CoIrSi4 (No. 166) was studied in DFT-PBEsol (remark: without LO-TO splitting), where its highest optical phonon frequency at Γ equals 361 cm-1.
BAl6Sb3As4 (C2/m) was studied in DFT-HSE06, where its theoretical E_gap equals 0.0 eV.
Within MACE-MPA-0+D3(BJ) (machine-learned potential), K2CuAuO4 (Amm2) is found to have a softest optical mode frequency at q = 0 (negative if unstable) of 77.99 cm-1.
Within optB88-vdW, Mo4GaC2As (No. 187) is found to have a heat of formation of -0.1 eV per atom.
Within B1WC, GaAl4As3Sb2 (No. 160) is found to have a theoretical E_gap of 1.3 eV.
W3CrSi2C6 (No. 156) was studied in DFT-HSE06, where its theoretical E_gap equals 0.0 eV.
Within DFT-HSE06, LaLuCu2O2Se2 (P4mm) (-2% biaxial strain in the (100) plane) is found to have a theoretical E_gap of 2.1 eV.
wolframite InTaO4 (biaxial ε_∥ = +0.5%, (001) plane) was studied in HSE12s, where its softest optical mode frequency at q = 0 (negative if unstable) equals 113.1 cm-1.
Within BLYP, AgGa5S4Se4 (No. 111) (remark: doubtful: the gap is so narrow that the bands may be inverted) is found to have a harmonic average of the effective mass of holes over crystal directions of 0.915 m0.
Within r²SCAN+D4, InOCl (No. 59) is found to have a theoretical E_gap of 3.1 eV.
Ni3V2O8 (No. 2) was studied in CHGNet 0.3.0 (machine-learned potential) (remark: without LO-TO splitting), where its highest optical phonon frequency at Γ equals 811 cm-1. When Ni3V2O8 (orthorhombic Kagome-staircase, Cmce) is measured, the highest zone-centre phonon is 885 cm⁻¹ (powder, 300 K, FTIR transmission).
Y4Sc2WO12 (No. 1) was studied in DFT-PBEsol, where its polycrystalline transverse sound velocity equals 3.491 km s⁻¹ and its Debye temperature derived from elastic moduli equals 498.9 K.